Simulation summary

Si7C5Ge2 (P1, #1), neutral Ge vacancy defect (site 1 of 2), 28-atom supercell by r²SCAN -> density of electronic states g(E) within roughly 0.4 eV on either side of the Fermi level 0.122 states/eV per atom
Pt3Pd2 (R-3m), (10-11) surface, 4.8 Å film by GGA-PBEsol -> surface energy γ 2.08 J m-2
NiAs-type CrSb (10-10) surface, 10.3 Å slab by DFT-LDA -> net magnetization 1.44 μB/atom
Ga2AsI (Cm, #8), free-standing 2D crystal, 2 layers thick by r²SCAN -> density of electronic states g(E) within roughly 0.2 eV on either side of the Fermi level 0.118 states/eV per atom
C49 ZrSi2 (001) surface, 5.5 Å slab by r²SCAN -> density of electronic states g(E) within roughly 0.2 eV on either side of the Fermi level 0.472 states/eV per atom
half-Heusler ScNiSb (F-43m) by PBEsol+U -> calculated highest occupied to lowest unoccupied eigenvalue gap 0.000 eV
vanadium chromium oxide (VCr2O6) (P42/mnm, #136), (001) slab, 17.1 Å slab by rSCAN -> maximum site-projected spin moment 2.435 μ_B
Na3In2CoO6 (C2/m), (010) surface, 4.7 Å film by GGA-PBEsol -> surface energy γ 1.32 J m-2
ordered Sc0.25In0.25Al0.5N (P3m1, #156), neutral Sc vacancy defect, 32-atom supercell by r²SCAN (remark: doubtful) -> maximum site-projected spin moment 0.568 μ_B
ordered Ta0.5Nb0.5C (11-20) surface (P-6m2, #187), 9.1 Å slab by GGA-PBE (remark: doubtful: it includes the strain energy of another functional's geometry) -> surface energy γ 2.49 J m-2
In3PAsSb (11-20) surface (P3m1, #156), 8.7 Å slab by GGA-PBE -> E_vac − E_VBM 4.86 eV
Ca6SiCO2 (Fm-3m, #225) by GGA-PBE -> elastic Debye temperature θD 533.6 K
ordered In0.5Ga0.5Se (P4/mmm, #123), Se-site Sb (next to 2 Ga and 4 In), sublattice concentration 1/16 by r²SCAN -> lattice parameter along the a axis 4.056 angstrom, c-axis lattice parameter 5.649 angstrom, mean dopant-site bond length (CN = 6) 2.885 angstrom, ΔV/V (per-atom volumes) 0.834 %
Pd (110) surface, 8.2 Å slab by SevenNet-l3i5 (machine-learned potential) -> surface energy γ 1.33 J m-2 [experimental value: Pd (fcc, Fm-3m): mean surface energy = 2.1 J/m²]
α-cristobalite SiO2 (101) surface (P41212, #92), 8.0 Å slab by r2SCAN+D4 -> electron affinity χ 2.81 eV [experimental value: SiO2 (amorphous): electron affinity = 0.9 eV (300 K, approximate)]
ordered In0.75Ga0.25Te0.25Se0.75 (Cm, #8), free-standing 2D crystal, 1L nanosheet by SevenNet-0+D3(BJ) (machine-learned potential) -> formation energy per atom -0.39 eV per atom
tin silicide (SnSi2) (Imm2, #44) by GGA-PBEsol -> mean atomic volume 24.4 Å^3/atom
Sc2CSe (P3m1) by GGA-PBE -> lattice parameter along the a axis 3.821 angstrom, c-axis lattice parameter 6.771 angstrom, theoretical density 3.509 g/cm^3, mean NN distance 2.246 angstrom, shortest interatomic distance 2.059 angstrom
In (111) surface (Im-3m, #229), 18.7 Å slab by PBE+D3(BJ) (remark: doubtful) -> density of electronic states g(E) within roughly 0.2 eV on either side of the Fermi level 0.371 states/eV per atom
gallium phosphide (GaP), (110) slab, 11.7 Å slab by HSE06@PBE -> electron affinity χ 3.90 eV [experimental value: electron affinity = 3.45 eV (single crystal, (110) face, cleaved surface, approximate preliminary value, photoemission)]
ordered ZnS0.6Te0.4 (C2, #5), neutral Te vacancy defect, 40-atom simulation cell, with respect to the elemental phases by PBE+D3 (remark: doubtful: it includes the strain energy of another functional's geometry) -> ΔEf 2.85 eV
zirconium platinum germanide (ZrPtGe2) (Pmn21, #31), (100) slab, 4.1 Å slab by GGA-PBE -> density of electronic states g(E) within roughly 0.2 eV on either side of the Fermi level 0.547 states/eV per atom
Ga4CO4 (Cmc21, #36) by GGA-PBEsol (remark: doubtful) -> reciprocal of the direction-averaged inverse hole effective mass 0.773 m0
tantalum molybdenum nitride (TaMo3N4) (C2/m, #12), Mo-site W (site 1 of 2), doped with 8.33% tungsten by GGA-PBEsol -> density of electronic states g(E) within roughly 0.4 eV on either side of the Fermi level 0.428 states/eV per atom
Co-Pd compound Co4Pd3, (100) slab, t_film ≈ 10 Å, surface ∥ parent {211}_cubic by DFT-LDA -> electron work function 4.83 eV
W4S3Te5 (P3m1), neutral S vacancy (site 2 of 3), 48-atom cell by rVV10 -> total spin moment per cell 0.087 μ_B, maximum site-projected spin moment 0.019 μ_B
W4S7Te (Cm), sheet, 2 layers by PBE+D3(BJ) -> cleavage energy Ecl 0.58 J m-2
B1 CdO (110) surface, 8.3 Å slab by GGA-PBEsol -> electron work function 4.94 eV
Li4Ca4SbPAs2 (Fmm2) by GGA-PBE -> formation energy per atom -0.86 eV per atom
NbWS2Se2, free-standing 2D crystal, at an in-plane biaxial strain of +1.6% by PBE+SOC -> density of electronic states g(E) within roughly 0.4 eV on either side of the Fermi level 0.443 states/eV per atom
HfSiS (P4/nmm, #129) by GGA-PBE -> lattice parameter along the a axis 3.526 angstrom, c-axis lattice parameter 8.100 angstrom, theoretical density 7.872 g/cm^3, mean NN distance 2.601 angstrom, average distance between Hf and its 9 nearest neighbours 2.738 angstrom [experimental value: a = 3.52, c = 8 Å (tetragonal PbFCl type)]
Ga2NAs (P3m1), (11-20) surface, 3.6 Å film by DFT-LDA -> electron affinity χ 3.41 eV